Crystal & Symmetry & System & measured & Functional & Remark & Result \\
\hline
Nb2S & P4/nmm & - & - & r2SCAN & - & total magnetic moment per atom 0.0 μ_B/atom \\
ZnBeSi2N4 & Pc & (010) surface & - & r2SCAN & - & ionization potential 5.8 eV \\
monoclinic SrP$_2$ & P2$_1$/c & - & - & r2SCAN & - & cell volume per atom 24 A^3/atom \\
Ta8W & I4/mmm & (100) surface & - & r2SCAN+rVV10 & - & γ$_{surf}$ 3.0 J/m² \\
triclinic Sr$_3$La(CN$_2$)$_2$F$_5$ & P1 & - & - & r2SCAN+rVV10 & - & theoretical E$_{gap}$ 4.2 eV \\
trigonal Hf$_8$F & P-3m1 & no spin & - & r2SCAN & - & ΔH$_f$ -0.5 eV atom⁻¹ \\
cubic EuH & Fm-3m & (311) facet & - & r2SCAN & - & γ$_{surf}$ 0.6 J/m² \\
La3ZnAlS7 & P63 & (10-10) surface & - & the study of adsorption in HSE06 (starting from r2SCAN's structures) & - & CO adsorption energy (HSE06) -0.33 eV \\
cubic Ba$_2$InNbO$_6$ & Fm-3m & - & - & evGW0 from r2SCAN & - & E$_g$^dir (evGW₀) 5.91 eV \\
tetragonal MgC$_2$ & P4$_2$/mnm & (001) facet & - & r2SCAN+rVV10 & - & γ$_{surf}$ 0.5 J/m² \\
orthorhombic ordered CdTe$_{0.25}$Se$_{0.75}$ & Pmm2 & - & - & DD-r2SCANH with spin-orbit coupling & - & lowest direct band-to-band transition energy minus band gap in DD-r2SCANH 0.00 eV \\
tetragonal ordered Ba$_{0.25}$Sr$_{0.75}$TiO$_3$ & P4/mmm & (201) facet & - & r2SCAN & - & γ$_{surf}$ 1.3 J/m² \\
monoclinic AlNbO$_4$ & C2/m & - & - & derived from HSE06, and from the study of self-trapping (r2SCAN, with the carrier's self-interaction removed), with any spin-orbit correction & - & theoretical bandgap with any SOC correction, minus the depth of the hole polaron level 3.34 eV \\
rock-salt ZrN & Fm-3m & (001) surface & - & r2SCAN & - & γ$_{surf}$ 1.6 J/m² \\
CoSi4 & I4/mmm & interstitial Be & - & r2SCAN & - & interstitial beryllium binding energy -0.79 eV; ΔV$_{rel}$(Be_i) 5.8 Å³; difference in total cell magnetic moment (with minus without one interstitial Be atom) 0.00 μ_B \\
rhombohedral ordered GeTe$_{0.5}$Se$_{0.5}$ & R-3m & (01-12) facet & - & r2SCAN+rVV10 & perhaps lowered by a distortion & γ$_{surf}$ 0.4 J/m² \\
Ag7CuAl8O16 & P-6m2 & - & - & HSE06 & - & total magnetic moment per atom 0.0 μ_B/atom \\
tetragonal TiRh & - & - & - & r2SCAN & - & spin polarization P of the electric current (P < 0 for minority spin) 0.00 %; minimum directional plasma frequency 4.84 eV; largest principal plasma frequency 6.31 eV; ρλ figure of merit 7.4 10⁻¹⁶ Ω m²; resistivity × electron MFP, best axis 5.9 10⁻¹⁶ Ω m²; ρ$_{0λ}$ along the worst transport axis 8.5 10⁻¹⁶ Ω m² \\
In3PTe3 & Pmn21 & - & - & r2SCAN+rVV10 & - & shear modulus G 18 GPa; Young modulus 46 GPa \\
cubic Fe$_2$CrGe & Fm-3m & (331) facet & - & r2SCAN & - & γ$_{surf}$ 1.9 J/m² \\
orpiment (As$_2$S$_3$) & P2$_1$/c & - & - & G0W0@r2SCAN (with r2SCAN's spin-orbit coupling added) & - & theoretical E$_g$^dir (G0W0+SOC) 3.22 eV; theoretical energy difference between the lowest direct and fundamental quasiparticle gaps (G₀W₀ including spin–orbit coupling) 0.23 eV \\
orthorhombic CsBiCl$_4$ & Cmc2$_1$ & - & - & r2SCAN+rVV10 & - & shear modulus G 6 GPa; Young modulus 16 GPa \\
MgZn3S4 & P-43m & - & Zn0.75Mg0.25S (alloy, P63mc): band gap 3.95 eV (film, 300 K, optical transmission) & G0W0 with spin-orbit coupling & - & theoretical E$_{gap}$ 4.0 eV \\
YCrO4F & C2/m & - & - & r2SCAN & - & density 3.56 g/cm3; energy above the convex hull of competing phases 4 meV/atom; E$_{coh}$ per atom 5.70 eV atom⁻¹ \\
monoclinic U$_2$Au$_3$Ga & C2/c & - & - & r2SCAN & - & incompressibility 76 GPa \\
hexagonal BaAgP & P6$_3$/mmc & - & - & HSE06 & - & theoretical E$_g$ (direct) 1.10 eV; theoretical fundamental gap including spin–orbit effects 0.74 eV \\
tetragonal TiTa$_2$Nb$_2$ & I4/mmm & - & - & PBEsol & - & shear modulus G 32 GPa; Young modulus 91 GPa \\
rhombohedral Sc$_2$AuZn$_{16}$ & R3m & - & - & r2SCAN & - & shear modulus G 53 GPa; Young modulus 136 GPa \\
CBrF3 & Cmc21 & - & CBrF3 (P21/c): volume 17.63 Å³/atom (2 K, diffraction) & r2SCAN+rVV10 & - & cell volume per atom 17 A^3/atom \\
Ni3Sb & Pmmn & (100) surface, no spin & - & r2SCAN & - & work function Φ 4.7 eV \\
monoclinic ZnSnAsP & Cc & - & - & r2SCAN & - & shear modulus G 40 GPa; Young modulus 99 GPa \\
tetragonal CaZnGa$_2$Ge & I-4m2 & (112) facet & - & r2SCAN+rVV10 & - & work function Φ 4.0 eV \\